DFT results

CdGeN2 [P3m1], (11-20) surface, 9.8 Å film | DFT (PBEsol) | ionization potential 5.00 eV
Ti [Fm-3m], (001) surface, 8.1 Å film | DFT (PBEsol) | calculated band gap 0.00 eV [lab value: bulk Ti (P63/mmc): band gap 0 eV (a metal, no gap)]
diamond cubic silicon(110) surface, H-capped slab of thickness 15.5 Å | DFT (PBEsol) | calculated smallest direct gap 0.781 eV [lab value: bulk Si (Fd-3m): smallest direct gap 3.4 eV (300 K)]
BeAlGaO₄ [P2₁/m] | HSE06+D4 (remark: doubtful: it includes the strain energy of another functional's geometry) | energy of mixing from BeGa2O4 and BeAl2O4 in the P21/m structure 7.068 meV/atom
ordered SnS₁.₅Se₀.₅ [Pmc2₁], 2D sheet, 2 layers thick | PBE+D3(BJ) | cleavage energy 0.34 J/m2
HfSnS₂Se₂ [Pm], 2D sheet, 1-layer | optB88-vdW | cleavage energy 0.32 J/m2
15R-zinc sulphide(112̄0) surface [R3m], thickness t = 5.7 Å | DFT (LDA) | electron affinity 3.59 eV [lab value: ZnS (cubic, F-43m): electron affinity 3.9 eV (298 K)]
In₄B₂As₅P [P1] | PET-OMAD-S (machine-learned potential) | volume 22.0 Å³/atom
Ga₂AlNAs₂ [Imm2] | PBE+D3 | calculated gap between filled and empty levels 0.000 eV
Mn₃Fe₅ [Im3̄m], point defect Va_Fe⁰ (next to 2 Fe and 6 Mn), Fe-rich case, periodic cell with 32 atoms | MACE-MPA-0 (machine-learned potential) | formation energy 1.56 eV
Cs₂TeCl₆ (cesium hexachlorotellurate) [Fm3̄m], (111) surface plane, thickness t = 5.8 Å | DFT (PBE) | electron affinity 3.32 eV
wolframite-type ScTaO4 [P2/c], (010) surface, 5.7 Å film | WC | electron affinity 2.96 eV